{"compound": "AgGaSeTe", "space_group": "I212121", "system": "on the lattice of AgInSeTe", "method": "HSE", "calculated band gap [eV]": 0.96}
{"compound": "Mg4RhAg", "space_group": "P4/mmm", "method": "HSE", "calculated band gap [eV]": 0.00}
{"compound": "ilmenite-type calcium metastannate", "method": "HSE", "calculated band gap [eV]": 4.85, "experimental value": "band gap = 4.4 eV (powder, optical absorption)"}
{"compound": "zincblende magnesium selenide", "system": "shear strain of +1.2% between the [001] and [110] directions", "method": "mBJ", "calculated band gap [eV]": 4.00, "experimental value": "unstrained MgSe (zincblende, F-43m): band gap = 4.0 eV"}
{"compound": "cubic BeZn₃S₄", "space_group": "P4̄3m", "method": "LC-ωPBE", "calculated band gap [eV]": 8.96}
{"compound": "trigonal IrAg₂CuAl₄", "space_group": "P3m1", "system": "+1.6% uniaxial strain parallel to [112̄0]", "method": "r2SCAN+rVV10+SOC", "calculated band gap [eV]": 0.00}
{"compound": "cubic WMnMoAl", "space_group": "F4̄3m", "method": "HSE", "calculated band gap [eV]": 0.00}
{"compound": "tetragonal HfPt₂Si₂", "space_group": "I4/mmm", "system": "lattice parameters set to HfNi₂Si₂ values", "method": "HSE", "calculated band gap [eV]": 0.00}
{"compound": "trigonal SrCrF₆", "space_group": "P312", "method": "r²SCAN", "calculated band gap [eV]": 0.70}
{"compound": "tetragonal BeAg₂GeSe₄", "space_group": "I4̄", "method": "HSE", "calculated band gap [eV]": 1.73}
{"compound": "Au2BrI", "space_group": "P42cm", "method": "PBEsol+D3(BJ)", "calculated band gap [eV]": 0.90}
{"compound": "NbSe2", "space_group": "C2/m", "method": "HSE06+D3(BJ)", "calculated band gap [eV]": 0.00, "experimental value": "NbSe2 (P63/mmc): band gap = 0 eV (a metal, no gap)"}